Calculated properties

At the DFT-LDA level, Ag3In3Bi2 (Pm) (at 1.5 GPa) shows an average volume per atom of 22.5 A^3/atom.
According to MACE-MPA-0 (machine-learned potential), Sn3GeO8 (Cmmm) has an average volume per atom of 11.8 A^3/atom.
According to PBE+U, CdMnTe2 (Pm) has an average volume per atom of 35.0 A^3/atom.
According to DFT (PBEsol), Zr<sub>6</sub>NiTe<sub>2</sub> (zirconium nickel telluride) (P-62m, #189) has an average volume per atom of 20.6 A^3/atom.
According to PET-OMat-S (machine-learned potential), Ge<sub>3</sub>NiPt<sub>3</sub>Si (Pm, #6) has an average volume per atom of 15.7 A^3/atom.
At the CHGNet 0.3.0+D3(BJ) (machine-learned potential) level, LiNbO<sub>3</sub> (lithium niobate) (C2/m, #12) (+1% uniaxial deformation along [010]) shows an average volume per atom of 12.0 A^3/atom. In the lab, unstrained LiNbO3 (R3c) shows a volume of 10.62 Å³/atom (300 K, diffraction).
At the DFT (PBEsol) level, Li2AgSb (F-43m) shows an average volume per atom of 17.5 A^3/atom. In the lab, it shows a volume of 17.83 Å³/atom (diffraction).
According to DFT (PBEsol), BaSrHf2O6 (P4/mmm) (+1.6% biaxial strain in the (110) plane) has an average volume per atom of 14.3 A^3/atom.
According to DFT (PBEsol), CuGa<sub>2</sub>N<sub>4</sub>Si (P-6m2, #187) has an average volume per atom of 10.3 A^3/atom.
According to MEAM (force field), Ir (iridium) has an average volume per atom of 14.2 A^3/atom. Measurements on Ir (Fm-3m) find a volume of 14.15 Å³/atom (diffraction).
According to DFT (PBEsol), As<sub>2</sub>In<sub>3</sub>N (Imm2, #44) (+2% (001) biaxial strain) has an average volume per atom of 23.4 A^3/atom.
At the MACE-MPA-0 (machine-learned potential) level, ordered Sn<sub>0.3125</sub>Ge<sub>0.6875</sub> (Pmm2, #25) (+1.5% (010) biaxial strain) shows an average volume per atom of 27.2 A^3/atom.
According to SevenNet-0 (machine-learned potential), monazite-type BiPO4 (P21/c) has an average volume per atom of 12.8 A^3/atom. Experimentally, BiPO4 (P21/m) has a volume of 13.44 Å³/atom (diffraction).
At the PET-OMat-S+D3(BJ) (machine-learned potential) level, ordered In<sub>0.5</sub>Ga<sub>0.5</sub>Se (R3m, #160) (+3% (0001) biaxial strain) shows an average volume per atom of 27.8 A^3/atom.
According to DFT (PBE), HfSnSi (hafnium tin silicide) (Fdd2, #43) (under an applied pressure of 1.5 GPa) has an average volume per atom of 19.2 A^3/atom.
At the PET-OMat-S (machine-learned potential) level, In2BAlN4 (Pm) shows an average volume per atom of 12.1 A^3/atom.
At the GFN1-xTB (tight binding) level, Al<sub>3</sub>AsGaP<sub>3</sub> (R3m, #160) (-1.2% uniaxial deformation along [0001]) shows an average volume per atom of 21.5 A^3/atom.
According to SevenNet-0+D3(BJ) (machine-learned potential), OTe<sub>2</sub>Y<sub>2</sub> (P-6m2, #187) (+2% uniaxial deformation along [0001]) has an average volume per atom of 27.4 A^3/atom.
According to DFT (PBE), NbFeC (niobium iron carbide) (Pmma, #51) has an average volume per atom of 10.8 A^3/atom.
According to DFT (PBEsol), GePt<sub>6</sub>Si<sub>2</sub> (P-6, #174) (-1.5% (0001) biaxial strain) has an average volume per atom of 14.5 A^3/atom.
At the r2SCAN meta-GGA level, the Pt-Au compound PtAu (P-6m2, #187) (+2.25% (0001) biaxial strain) shows an average volume per atom of 16.7 A^3/atom.
According to DFT (PBE), cuprite-type Ag2O (Pn-3m) has an average volume per atom of 18.9 A^3/atom. In the lab, it shows a volume of 17.50 Å³/atom (diffraction).
At the r2SCAN meta-GGA level, GaP (gallium phosphide) (P-6m2, #187) shows an average volume per atom of 17.6 A^3/atom. Experimentally, GaP (F-43m) has a volume of 20.24 Å³/atom (diffraction).
At the DFT (PBE) level, ZrSi3O8 (R3m) (at 0.5 GPa) shows an average volume per atom of 20.1 A^3/atom.